Computed values

According to r2SCAN, Y3GaN in Pm-3m has an electrical resistivity due to phonon scattering at 300 K in the direction of highest conductivity, calculated with r²SCAN of 27.16 μΩ-cm, a ratio of the largest to the smallest principal resistivity calculated with r2SCAN of 1, a Ziman resistivity ρ_e-ph at T = 77 K (r²SCAN) of 3.89 μΩ-cm, a r2SCAN relative temperature coefficient of the electron-phonon resistivity, d(ln ρ)/dT, at 300 K of 0.383 % per K, a Drude relaxation time at 300 K (r2SCAN) of 17.1 fs and a Drude plasma frequency calculated with r2SCAN of 3.25 eV.

At the linear response in r2SCAN level, Zr3NiIr2Bi3 in Imm2 shows a r2SCAN electron-phonon coupling strength of 0.39.

At the HSE06 level, NaBeH3 in R-3c shows a high-frequency relative permittivity of 2.51, a minimum optical phonon frequency at q = 0 of 145 cm⁻¹ and a highest zone-centre vibrational frequency including the LO shift of 1923 cm⁻¹.

According to Boltzmann equation in PET-MAD, on a structure that the potential relaxed and DFT didn't, La(CN2)F in Cmcm (temperature: 300) has a relative weight of the Wigner coherence term in κ_lat at 300 K (BTE with an ML interatomic potential) of 13 %, a fractional four-phonon scattering rate Γ_4/Γ_tot of heat-carrying phonons at 300 K from the Boltzmann transport equation (BTE) using an ML interatomic potential of 13 % and a MLIP-BTE mean free path Λ_50 at 50% thermal conductivity accumulation at 300 K of 9.5 nm.

According to r2SCAN+rVV10, Sn4P3 in R-3m has a net magnetic moment μ of 0.00 Bohr magnetons per atom.

At the r2SCAN, from the Fermi surface level, Th2NiC2 in I4/mmm shows an average plasma frequency of 2.41 eV.

According to r2SCAN, averaged at 300 K, LiNbO2 in P63/mmc has an average effective mass of holes of 0.72 m_0.

At the r2SCAN+rVV10 level, Ba4N2Te in P2/m shows a volume per atom of 33.2 Å³/atom.

At the r2SCAN level, Heusler CuAuZn2 shows a photon-energy span of the optically clear window above the lowest-lying plasmon mode of 0.00 eV, a hyperbolic window width ΔE of 0.00 eV, a CIE 1976 a,b chroma of 28, a L* of 84, an a* (+ red, − green) of 25 and a colour coordinate b* of 14.

According to r2SCAN, Sc2CrO6 in C222 has a net magnetic moment μ of 0.00 Bohr magnetons per atom.

According to r2SCAN, KCuH2 in I4/mcm has a net magnetic moment μ of 0.00 Bohr magnetons per atom.

At the r2SCAN+rVV10 level, NbSb in P63/mmc shows a net magnetic moment μ of 0.00 Bohr magnetons per atom.

According to r2SCAN+U, Pb2NiMnO6 in R3 has a net magnetic moment μ of 0.50 Bohr magnetons per atom.

At the HSE06 level, SrHgS2 in R-3m shows a calculated band gap E_g of 3.17 eV.

According to rev-vdW-DF2, BiIrTe in Pca21 has a net magnetic moment μ of 0.00 Bohr magnetons per atom.

At the a constant relaxation time in r2SCAN with spin-orbit coupling level, Y2GeI2 in R-3m (temperature: 600) shows a Seebeck coefficient S at 600 K and zero doping of -191 μV K⁻¹.

At the PBEsol level, InSb-I (wavelength: 250, thickness: 10) (remark: only rough, in a semimetal) shows an ω_p,mid/ω_p,max (principal values) of 1.

According to r2SCAN+rVV10, NaPb2SbTe4 in Cmmm has a net magnetic moment μ of 0.00 Bohr magnetons per atom.

According to r2SCAN, HfTa8 in I4/mmm has an a* (+ red, − green) of 14, a colour coordinate b* of 1, a minimum ħω_p over polarizations of 4.38 eV and a 633 nm reflectivity of 58 %.

At the r2SCAN level, HoCuSnCl6 in R3 shows a volume per atom of 27.8 Å³/atom.

According to r2SCAN with independent particles and HSE06's gap, at long wavelengths, K2AgPS4 in I-4 (gap: HSE06, wavelength: 1064, thickness: 500) has a long-wavelength refractive index (IPA) of 2.08 and a long-wavelength birefringence in the independent-particle approximation of 0.104.

According to r2SCAN, Ta2TcOs in Fm-3m has a bulk resistivity at room temperature of 29.5 μΩ-cm.

At the r2SCAN, from the optical spectrum level, LiMgGe in F-43m shows a free-carrier plasma energy of 5.31 eV.

At the r2SCAN+rVV10 level, MoO2(OH) in P1 shows a calculated band gap E_g of 0.42 eV.

According to r2SCAN, Na4ZrTi4O12 in P-3 has a heat of formation of -3.02 eV atom⁻¹.

According to r2SCAN+D4, WMo2Se2S4 in P3m1 has a volume per atom of 19.0 Å³/atom.

Experimentally, TlAsSe2 (P21/c) has a volume of 27.29 Å³/atom (293 K, diffraction). At the r2SCAN level, TlAsSe2 in Cm shows a volume per atom of 27.0 Å³/atom.

At the HSE06 level, KAg3Se2 in C2/m shows a heat of formation of -0.52 eV atom⁻¹.

According to at 1064 nm, r2SCAN carried to HSE06's gap by Miller's rule, KCdAs3O6 in P3 (wavelength: 1064) has a maximum phase-matched effective nonlinear coefficient at 1064 nm of 10.68 pm/V, a nonlinear optical figure of merit d²/n³ for phase matching at 1064 nm of 15.27 pm²/V², a powder SHG coefficient at 1064 nm of 10.17 pm/V and a max. d_SHG (all polarizations parallel, λ = 1064 nm) of 14.81 pm/V.

According to r2SCAN, RaV2N4 in I4/mmm has a calculated direct band gap of 0.11 eV.

According to DD-r2SCANH with spin-orbit coupling, Mg3Ga4Se4S5 in P-3m1 has a calculated band gap E_g of 2.90 eV.

At the r2SCAN level, Ca4PtO6 in R-3c shows a mass density of 5.34 g/cm^3, a formation energy ΔE_cp relative to the most competing phases of 5 meV/atom and an atomisation energy per atom of 5.40 eV atom⁻¹.